Computed values

CaV2O6 in C2/m / HSE06 / volume 15 Å³ per atom
Ir3S8 in R-3, (10-11) surface, slab: large / RPBE / adsorption energy of H by RPBE -0.06 eV / adsorption energy of O by RPBE 1.28 eV / adsorption energy of H less that of O by RPBE -1.33 eV
LaSi2P6 in No. 36 / r2SCAN / shear modulus 41 GPa / Young's modulus 101 GPa
Ba3RuO6 in No. 14, (11-3) facet / r2SCAN / surface energy 0.6 J/m²
PuCu6Ga6 in No. 71 / r2SCAN / formation energy -0.3 eV per atom
Ge2As2Te5 in No. 164 / r2SCAN+rVV10 / formation energy 0.0 eV per atom
ScGa11Al4P16 in No. 121 / r2SCANh / magnetic moment 0.0 μB per atom
Zr4CN in Imma / PBEsol (remark: the magnetic order is undecided) / magnetic moment 0.0 μB per atom
Hf4RhCu in Cmmm, (100) surface / r2SCAN+rVV10 / work function 4.1 eV
GeSi2Se6 in No. 72, (100) facet / r2SCAN+rVV10 / surface energy 0.1 J/m²
Ti2VC3 in No. 164 / r2SCAN / shear modulus 210 GPa / Young's modulus 506 GPa
Al6Ge5 in No. 167 / HSE06 / calculated least direct gap 1.12 eV / calculated band gap with spin-orbit coupling 0.78 eV
gamma-Ca2GeO4 / r2SCAN+U / shear modulus 48 GPa / Young's modulus 123 GPa
β-CuSCN in No. 186 / HISS / calculated band gap by HISS 3.66 eV / calculated excess of the least direct gap over the band gap by HISS 0.46 eV; vs lab value: band gap 3.6 eV
SrYCuTe3 in No. 63, (010) facet / the study of adsorption in HSE06+D4 (starting from r2SCAN's structures) / adsorption energy of CO by HSE06+D4 -0.41 eV
Sc4AsS3 in No. 139 / r2SCAN+rVV10 / elongation of the equilibrium shape 1 / flatness of the equilibrium shape 1.01 / mean surface energy of the equilibrium shape 0.817 J/m² / formation energy of a 5 nm particle -1.890 eV per atom / sphericity of the equilibrium shape 0.81